Calculated properties

1. MnBiSbTe4, two-dimensional crystal, in-plane εxx = εyy = +1.2%: PBE+U net magnetization 0.71 μB per atom
2. GeSb2S4 (R-3m, no. 166), (0001)-plane biaxial strain: +0.5%: r2SCAN+rVV10 a-axis lattice constant 3.468 Å, c-axis length 45.84 Å, density 4.636 g cm⁻³, mean NN distance 2.527 Å, minimum distance from Ge to its nearest neighbors 2.426 Å, distance from germanium to the furthest atom in its first coordination sphere 2.426 Å
3. BaAlGeH (P3m1): PBEsol a-axis lattice constant 4.328 Å, c-axis length 5.089 Å, density 4.785 g cm⁻³, mean NN distance 2.148 Å; vs experimental value: a = 4.345 Å (powder diffraction)
4. Mn3SnN (R-3m, no. 166), (0001)-plane biaxial strain: +1%: PBE density of states within about 0.4 eV of the Fermi energy 0.665 states/eV per atom, maximum atom-resolved spin moment 2.707 μB, elastic strain energy 1.766 meV per atom, mean biaxial stress (tension positive) 2.444 GPa; vs experimental value: unstrained Mn3SnN (Pm-3m): ordered moment 2.5 μB (powder, for Mn, 250 K, neutron diffraction)
5. Cd2BeSSe2 (I-4m2, no. 119): SevenNet-l3i5 (machine-learned potential) elastic stiffness coefficient c44 23.88 GPa, Hill-averaged Poisson ratio 0.344, longitudinal sound velocity vl (polycrystalline) 4.082 km s⁻¹, shear sound speed (polycrystalline) 1.991 km s⁻¹, Debye temperature derived from elastic moduli 230.2 K
6. MoSeTe (P-6m2): rev-vdW-DF2 a-axis lattice constant 3.416 Å, c-axis length 13.54 Å, density 7.346 g cm⁻³, mean NN distance 2.638 Å
7. Ba2ZrTiO6 (Pmm2, no. 25): PBE calculated direct gap Eg,dir 2.766 eV
8. PCl3 (P63, no. 173): LDA lowest ω_opt(Γ) (< 0 if imaginary) 82.89 cm⁻¹
9. CuScAsCl (R3m, no. 160): PBE+D3(BJ) density of states within about 0.2 eV of the Fermi energy 0.909 states/eV per atom, ⟨vF⟩ 2.458 10⁵ m/s
10. AgInPBr (P2/m, no. 10), under 1.5 GPa: PBEsol a-axis lattice constant 6.819 Å, lattice parameter b 3.871 Å, c-axis length 9.658 Å, density 6.530 g cm⁻³, mean NN distance 2.640 Å, minimum distance from Br to its nearest neighbors 2.741 Å
11. orthorhombic Ca2Si: PBE0@PBE calculated direct gap Eg,dir 1.272 eV; vs experimental value: band gap 0.9 eV (298 K)
12. Ga2AlAs3 (Imm2, no. 44), [010] axis strained uniaxially by +0.8%: PET-OMat-S (machine-learned potential) (remark: without LO-TO splitting) top zone-centre optical mode 343 cm⁻¹
13. ReFePtNi (Pmmm, no. 47): PBE (remark: not the ground state) volume per atom 13.1 Å3/atom
14. cubic BaTiO3, shear strain of +3.6% between the [110] and [001] directions: LDA elastic strain energy 6.602 meV per atom, shear stress 4.783 GPa
15. Ga4As3Bi (Pmm2, no. 25), under 6 GPa: GFN1-xTB (tight binding) volume per atom 24.6 Å3/atom
16. HfZrTiS6, sheet: HSE03 E_vac − E_VBM 6.69 eV